Simulation summary

α-Sn (Fd-3m) by GFN1-xTB (tight binding) → average volume per atom 34.4 Å³ per atom [experiment: volume = 34.19 Å³/atom (diffraction)]
Fe6Ge6Ho (Cmcm, orthorhombic) by DFT (PBE) → average volume per atom 14.2 Å³ per atom
niobium phosphide (I41md, tetragonal), (110)-plane biaxial strain: +0.75% by DFT (PBEsol) → average volume per atom 15.7 Å³ per atom
KNbSe3 (R3m) by MACE-MPA-0 (machine-learned potential) → average volume per atom 28.2 Å³ per atom
shandite Co3S2Sn2, (0001)-plane biaxial strain: +1% by MACE-MPA-0 (machine-learned potential) → average volume per atom 15.7 Å³ per atom [experiment: unstrained Co3S2Sn2 (R-3m): volume = 15.54 Å³/atom (diffraction)]
HfTi4N5 (R-3m) by PET-OMAD-S (machine-learned potential) → average volume per atom 9.7 Å³ per atom
ZGP (R3m, rhombohedral) by PET-MAD-S 1.6 (machine-learned potential) → average volume per atom 20.1 Å³ per atom [experiment: ZnGeP2 (I-42d): volume = 20.05 Å³/atom (diffraction)]
MoSe8W3 (P-6m2, hexagonal), +1.5% axial strain in the [1-100] direction by GFN1-xTB (tight binding) → average volume per atom 19.2 Å³ per atom
CdSnSb2 (R3m), -4.5% biaxial strain in the (0001) plane by DFT (PBEsol) → average volume per atom 32.7 Å³ per atom
GeSn (P2, monoclinic) by AM05 → average volume per atom 22.6 Å³ per atom
N2TaTi (P-6m2, hexagonal), pressure: 4 GPa by r2SCAN meta-GGA → average volume per atom 9.9 Å³ per atom
AsGa5P4 (R3m, rhombohedral) by GFN1-xTB (tight binding) → average volume per atom 22.8 Å³ per atom
Mo4SSe (P-3m1, trigonal) by rev-vdW-DF2 → average volume per atom 16.2 Å³ per atom
CuLi2Sb (F-43m, cubic), (001)-plane biaxial strain: +1% by DFT (PBEsol) → average volume per atom 15.4 Å³ per atom
C6Si5Sn (Cm, monoclinic), (001)-plane biaxial strain: -2.4% by GFN1-xTB (tight binding) → average volume per atom 11.2 Å³ per atom
Cd4Mn2S3Se3 (P3m1, trigonal) by DFT (PBEsol) → average volume per atom 25.1 Å³ per atom